DFT results

According to PBE, Al4As4GaSb [#160] has a mean electron mass of 0.35 m_e. At the PBEsol level, the (101) face of tetragonal As2BaFe2 (7.6 Å slab) (remark: doubtful) shows a density of states within about 0.2 eV of the Fermi level of 1.079 states/eV per atom. At the PBE level, the (100) face of CoGePtSi [#4] (4.8 Å slab) shows a mean distance to the nearest neighbour of 2.385 Å, a distance between the film's outermost nuclei of 3.166 Å and a shortest distance between two atoms of 2.359 Å. According to MACE-MPA-0 (machine-learned potential), the (110) face of CaSrTe2 [#123] (16.2 Å slab) has a surface energy of 0.29 J/m2. According to optB88-vdW, Mo4Te3S5 [P1] has a calculated widest gap near the Fermi level of 0.571 eV and a calculated gap between filled and empty levels of 0.571 eV. At the MACE-MPA-0 (machine-learned potential) level, AlGaO4Zn [#8] shows a volume of 10.7 Å³/atom. At the LDA level, a neutral Sb interstitial in In2GaAlSb4 [Pm] (32-atom cell, from the pure elements) (remark: doubtful: it includes the strain energy of another functional's geometry) shows a defect formation energy of 1.51 eV. At the PBE level, Ge at the As position in famatinite-type AsCu3Se4 (1/4 substitution) shows a lattice constant a of 5.623 Å, a lattice constant c of 11.20 Å, a mean distance from the doped site to its 4 nearest neighbours of 2.453 Å and a change in volume per atom of -0.526 %. According to PBEsol, the (010) face of Ge2NbTi [#65] (7.0 Å slab) has a density of states within about 0.2 eV of the Fermi level of 0.770 states/eV per atom. At the PBE level, the neutral N self-interstitial in CCrMoN [#187] (calculated in a cell of 32 atoms) shows a density of states within about 0.4 eV of the Fermi level of 0.457 states/eV per atom. At the SevenNet-l3i5 (machine-learned potential) level, a neutral interstitial O atom in Bi3GeSbTe7 [#156] (36-atom supercell, elemental reference states) (remark: doubtful: it includes the strain energy of another functional's geometry) shows a defect formation energy of -0.64 eV. According to PBE, Cl at the C position in CN2Nb2Ta [#156] (1/4 substitution) has a substitution energy of 1.16 eV. According to r2SCAN+rVV10, S at the N position (next to 6 Zr) in CHf2N3Zr2 [#160] (1/12 substitution) (remark: doubtful: it includes the strain energy of another functional's geometry) has a substitution energy of 1.84 eV. At the LAK level, the (010) surface of BiSbSeTe2 [Cm] (8.5 Å film) shows an electron affinity of 4.13 eV. Experiment gives bulk AlCuTe2 (chalcopyrite, I-42d) a band gap of 2.06 eV (300 K). At the PBEsol level, the (110) face of chalcopyrite AlCuTe2 (8.5 Å slab) shows a calculated band gap of 0.85 eV. At the revPBE+D3(BJ) level, the (0001) face of K3P [#194] (15.2 Å slab) shows an ionization energy of 1.94 eV. According to revPBE, the (100) face of KLaO3Pd [#12] (19.6 Å slab) has an electron affinity of 2.41 eV. According to r2SCAN+D3(BJ), an atomically thin sheet of CdMoO6Te [#113] (number of layers: 2) has a mean electron mass of 1.09 m_e. According to PBE+D3(BJ), a neutral S interstitial in SnSSe [P63mc] (under +1.6% of biaxial strain in the (0001) plane (on the ordered crystal's own axes), 24-atom cell) has a largest shift of a host atom of 0.531 Å. According to LDA, Ge at the Sb position in AsMn2Na2Sb [#99] (1/4 substitution) (remark: not the ground state; doubtful: it includes the strain energy of another functional's geometry) has a substitution energy of 0.07 eV. At the PET-OMAD-S (machine-learned potential) level, B substituting for Si (next to 4 Si) in SnSi7 [P-43m] (1 in 28) shows a substitution energy of 0.37 eV. At the PBE level, N3NbZr2 [#164] shows a density of states within about 0.4 eV of the Fermi level of 0.372 states/eV per atom. According to PET-OMAD-S (machine-learned potential), CCs2GeS [#187] has an elastic constant C44 of 6.71 GPa, a Poisson's ratio (Hill average) of 0.272, a longitudinal speed of sound in a polycrystal of 3.329 km/s, a transverse speed of sound in a polycrystal of 1.863 km/s and an elastic Debye temperature of 209.9 K. According to PBEsol, CdHgZn3S5 [R3m] has a volume of 21.5 Å³/atom. At the PBE+D3(BJ) level, the (11-20) face of S2SeZn3 [#156] (5.8 Å slab) shows an electron affinity of 3.59 eV. As measured, PdSn (Pnma) has a volume of 18.74 Å³/atom (diffraction). At the PET-MAD-S 1.6 (machine-learned potential) level, PdSn [Pnma] shows a volume of 19.6 Å³/atom. At the PET-OMat-S+D3(BJ) (machine-learned potential) level, an atomically thin sheet of tetragonal BaF4Sn (number of layers: 2) shows a cleavage energy of 0.29 J/m2. At the r2SCAN level, the (110) face of CsCl-type AgLi (8.9 Å slab) shows a work function of 3.36 eV. According to rev-vdW-DF2, an atomically thin sheet of B2CTe [#156] (1L) has a density of states within about 0.2 eV of the Fermi level of 0.267 states/eV per atom. According to PBE+D3(BJ), HfPtS4 [C2/m] has a bulk modulus of 38 GPa. According to PBE, a (110)-oriented film of FeO4Sb (thickness: approx. 7 Å, indexing: ordered cell) (remark: doubtful) has a net moment of 0.39 μB/atom. According to PBEsol, the (010) face of CuSe2 [#58] (6.1 Å slab) has a surface energy of 0.23 J/m2.